Formula; Symmetry; System; Functional; Cell volume per atom [Å^3/atom]; experimental value
Sr₂MnCoO₆; No. 225; -1.6% strain applied along the [110] axis; SevenNet-l3i5 (machine-learned potential); 12.0; -
Li₂RhAl; No. 216; +2.4% strain applied along the [110] axis; r²SCAN; 13.4; unstrained Li2RhAl (F-43m): volume 13.57 Å³/atom (diffraction)
W₄Hf₃Si₅; No. 8; under biaxial strain of +1.5% in the (001) plane; PET-OMAD-S (machine-learned potential); 16.6; -
InGaAsSb; P3m1; +1.6% biaxial strain in the (10-10) plane; SevenNet-l3i5 (machine-learned potential); 30.7; -
Pb₃SeTe₂; No. 164; at 1 GPa; PBE; 32.7; -
HfCrN₂; No. 187; -; PBEsol; 10.0; -
CsK2ScV2O8; P-3m1; -1% uniaxial strain along [11-20]; PET-OMat-S+D3(BJ) (machine-learned potential); 16.2; -
BaFe2TiO6; R3; -; r²SCAN; 11.8; -
VCr₂Sn; No. 225; -; SevenNet-0 (machine-learned potential); 14.1; -
LaCu2Sn2; P4/nmm; -; PBE; 21.9; volume 20.94 Å³/atom (diffraction)
KCu₄Se₃; No. 123; -; PBE; 20.2; -
ordered Na₀.₅Li₀.₅O; No. 194; -; PET-OMAD-S (machine-learned potential); 10.5; -
ZrSe; No. 194; -; MACE-MPA-0 (machine-learned potential); 20.1; -
ordered Sr₀.₅Ca₀.₅Zr₀.₅Ti₀.₅O₃; No. 85; -2.4% strain applied along the [110] axis; PET-OMat-S (machine-learned potential); 12.6; -
Ru4HfTaSi4; P4/mmm; -; PBEsol; 14.9; -
Mo2Ru2CAs3; P3m1; -; PBE; 14.3; -
pyrochlore Gd₂Mo₂O₇; -; -; PBEsol; 12.4; -
YZr₂Ni₃Al₃; No. 44; -; PBE; 16.7; -
Mo2Ru2CP3; P3m1; -; r²SCAN; 13.2; -
SrPbHf₂O₆; No. 121; -; PBEsol; 13.5; -
Ga2AlPAs2; I-4m2; +3% biaxial strain in the (001) plane; PBE; 23.4; -
SnAg2Cd; Fm-3m; at 12 GPa; PET-MAD-S 1.6 (machine-learned potential); 17.7; -
ordered Ga₀.₅Al₀.₅P; No. 8; Cm-ordered, unlike-pair fraction 50%; MACE-MPA-0+D3(BJ) (machine-learned potential); 20.3; -
KCuCl₂; No. 123; -; PET-OMat-S (machine-learned potential); 24.4; -
Cu₃GaN; No. 221; at 7.5 GPa; r²SCAN; 11.6; -
FePtB; Cm; -; MACE-MPA-0 (machine-learned potential); 11.1; -
Pd₄Al₃Si; No. 146; -; PBE; 14.6; -
ZrTi3Si3Ge; Pm; +0.75% biaxial strain in the (010) plane; PBEsol; 15.7; -
ordered AlP₀.₅As₀.₅; No. 160; +0.75% strain applied along the [112̄0] axis; SevenNet-l3i5+D3(BJ) (machine-learned potential); 21.4; -
Bi₂RuAlO₆; No. 123; at 8 GPa; PET-OMat-S (machine-learned potential); 11.3; -
ordered Sn₀.₅Si₀.₁₂₅Ge₀.₃₇₅; No. 156; -; SevenNet-l3i5 (machine-learned potential); 28.8; -
AgSb2Au; Cmmm; -; PBE; 23.9; -